First-principles data

Li on Mg's site in MgCdTe2 [Cm] (site 2a at 0.25 0 0.75, in the growth that favours it most) was studied in r2SCAN+rVV10 with HSE06 band edges, where its defect formation energy ΔHD,q (q = +1, EF = EV) equals 1.36 eV, its defect formation energy ΔHD,q (q = 0, EF = EV) equals 1.29 eV and its defect formation energy ΔHD,q (q = -1, EF = EV) equals 1.39 eV. V on Mg's site in MgSO4 [Pnma] was studied in r2SCAN with HSE06 band edges, where its unpaired electron number in the q = +3 state equals 0.00, its unpaired electron number in the q = +2 state equals 1, its unpaired electron number in the q = +1 state equals 2, its unpaired electron number in the q = 0 state equals 3 and its unpaired electron number in the q = -1 state equals 4. The (103) surface of SrBi2Ta2O9 [I4/mmm] (ending in half a plane of SrO2 over TaO3, from the bulk band edges) was studied in DFT-HSE06, where its electron affinity (EA) equals 2.88 eV. Measurements on SrBi2Ta2O9 (Cmc21) find an electron affinity of 3.4 eV (film, XPS). olivine manganese(II) orthogermanate was studied in r2SCAN+U, where its ΔEf equals -2.01 eV/atom. Within DFT-r2SCAN, a disordered solid solution of Nb0.5Mo0.5 [Im-3m] is found to have an average NN distance d(Nb–Nb) of 2.82 Å, an average nearest-neighbor distance d(Nb–Mo) of 2.79 Å and an average NN distance d(Mo–Mo) of 2.76 Å. Si replacing N in pyrite-type GeN2 was studied in r2SCAN with HSE06 band edges, where its spectral width of the emission at room temperature (e⁻ capture, initial q = 0) equals 0.40 eV. A (20-1)-oriented surface of trititanium pentaoxide (Ti3O5) [C2/m] (O termination above Ti2O2) was studied in r2SCAN+U, where its surface energy γ equals 1.12 J/m2. A (120)-oriented surface of epsilon-iron sesquioxide (O (out of Fe2O4) termination above half a layer of O, half a layer of Fe2O2, half a layer of Fe4O4, half a layer of Fe2O2, half a layer of O, Fe, Fe2O3 (out of Fe2O4) and O, from the bulk band edges) was studied in r2SCAN+U, where its ionization potential equals 7.11 eV. When Fe2O3 (hematite (alpha, corundum type), R-3c) is measured, the ionisation energy is 6.6 eV (film, photoelectron spectroscopy). Within DFT-r2SCAN, a (101)-oriented surface of tetragonal iron hemiboride (Fe termination above B) is found to have an isotropic surface stress f (tensile positive) of 2.8 N/m. Within DFT-HSE06, a (-113)-oriented surface of C26H22Bi2Br6S4 [P-1] (H termination above H2S, from the bulk band edges) is found to have an electron affinity (EA) of 3.46 eV. Within r2SCAN+rVV10, a (10-11)-oriented surface of CuPt-ordered In2SbAs [R3m] (Sb termination above In and, on the other side, In termination above As) is found to have an average surface energy of 0.68 J/m2 and an average of the principal surface stresses (mean of both faces, tension positive) of 0.7 N/m. Within DFT-r2SCAN, a disordered solid solution of ZnO0.923S0.077 [F-43m] is found to have an E_mix of 24.8 meV per atom, a regular-solution interaction parameter of 0.698 eV per shared site, a crystallographic density Dx of 5.60 g/cm³ and a relative volume of mixing ΔV_mix/V_Vegard of -0.4 %. Al at an interstitial site in ceria (cerium(IV) oxide) was studied in r2SCAN with HSE06 band edges (remark: further charges may be stable), where its unpaired electron number in the q = +3 state equals 0.00 and its unpaired electron number in the q = +2 state equals 1. Interstitial O in beta-tantalum oxide nitride was studied in r2SCAN with HSE06 band edges, where its unpaired electron number in the q = +4 state equals 0.00, its unpaired electron number in the q = +3 state equals 1, its unpaired electron number in the q = +2 state equals 0.00, its unpaired electron number in the q = +1 state equals 1, its unpaired electron number in the q = 0 state equals 0.00 and its unpaired electron number in the q = -2 state equals 0.00. Within RPA+ on r2SCAN's orbitals, interstitial Pt (Pt_i) diffusion in InGaAs2 (ordered zinc-blende, net charge 0) is found to have a 3D migration barrier of 0.63 eV. Vanadium replacing Ga in Ga7AlSb8 [F-43m] (site 24g at 0.0 0.25 0.25) was studied in r2SCAN+rVV10 with HSE06 band edges (remark: further charges may be stable), where its trap level Et − Ev (0/−1) equals 0.71 eV and its trap depth Ec − Et (0/−1) equals 0.22 eV. Within r2SCAN+rVV10 with HSE06 band edges, Zn on Mg's site in MgCdZn2Se4 [I-42m] (in the growth that favours it most) is found to have a formation energy (EF = Eg/2) of -0.06 eV. Within r2SCAN+rVV10 with HSE06 band edges, Br replacing Te in GeNb2Te4 [P21/c] (site 4e at 0.37 0.74 0.12) is found to have an unpaired electron number in the q = +1 state of 0.00 and an unpaired electron number in the q = 0 state of 1. Within PBE0, Ga on Zr's site next to La on Zr's site in monoclinic ZrO2 [P21/c] (remark: the host may rearrange around Ga_Zr–La_Zr(0)) is found to have a trap level Et − Ev (0/−2) of 1.99 eV. A (111)-oriented surface of Mg2Ge3O8 [C2/m] (O termination above GeO, from the bulk band edges) was studied in DFT-r2SCAN, where its ionization potential equals 7.99 eV. A vacant Si site in Ba2SiSe4 [P21/m] was studied in DFT-HSE06, where its trap level Et − Ev (−2/−4) equals 2.39 eV and its trap depth Ec − Et (−2/−4) equals 0.86 eV. Within r2SCAN+U, a (110)-oriented surface of MnCrSnO6 [P42nm] (2 O termination above O) is found to have a vertical relaxation of surface oxygen (negative towards the centre of the slab) of -0.07 Å. Mg replacing Al in GaAlO3 [Pna21] (site 4a at 0.19 0.16 0.41) was studied in DFT-HSE06 (remark: further charges may be stable), where its trap level Et − Ev (0/−1) equals 1.15 eV and its trap depth Ec − Et (0/−1) equals 4.13 eV. K on the Ca site in K2Ca6Si4O15 [P2/c] (site 2e at 0 0.7 0.25, in the growth that favours it most) was studied in r2SCAN with HSE06 band edges (remark: further charges may be stable), where its defect formation energy ΔHD,q (q = 0, EF = EV) equals 1.14 eV and its defect formation energy ΔHD,q (q = -1, EF = EV) equals 2.54 eV. A (10-10)-oriented surface of cadmium hydroxide chloride (Cd(OH)Cl) [P63mc] (half a layer of O2H2 termination above CdCl) was studied in r2SCAN+rVV10, where its vertical relaxation of surface oxygen (negative towards the centre of the slab) equals -0.29 Å and its vertical relaxation of surface hydrogen (negative towards the centre of the slab) equals -0.04 Å. Within DFT-HSE06, a (20-1)-oriented surface of BiCrO4F [C2/m] (O termination above Bi, from the bulk band edges) is found to have an ionization potential of 7.73 eV. Within r2SCAN+rVV10, a (101)-oriented surface of ZrSeS2 [P21/m] (S termination above Se) is found to have a vertical relaxation of surface sulfur (negative towards the centre of the slab) of 0.04 Å. Within DFT-r2SCAN, a dilute Sc dopant in FeSi-type cobalt monosilicide (remark: it replaces Si) is found to have a solution enthalpy at the solid solubility limit of 1.88 eV and a solute relaxation volume of 8.7 Å³ per solute atom. A random alloy of GaN0.969P0.031 [F-43m] was studied in DFT-r2SCAN, where its average nearest-neighbor distance d(Ga–N) equals 1.95 Å and its average nearest-neighbor distance d(Ga–P) equals 2.21 Å. Within r2SCAN+rVV10 with HSE06 band edges, Ni on Si's site in Si2SeS3 [Cm] is found to have an unpaired electron number in the q = -2 state of 2. A vacant Se site in TeSe2 [R-3m] (in the growth that favours it most) was studied in r2SCAN+rVV10 with HSE06 band edges (remark: further charges may be stable), where its defect formation energy ΔHD,q (q = +2, EF = EV) equals 0.12 eV and its defect formation energy ΔHD,q (q = 0, EF = EV) equals 0.73 eV. Mo on the Er site in ErMoO4Cl [C2/m] (in the growth that favours it most) was studied in r2SCAN with HSE06 band edges, where its formation energy (EF = Eg/2) equals 1.37 eV.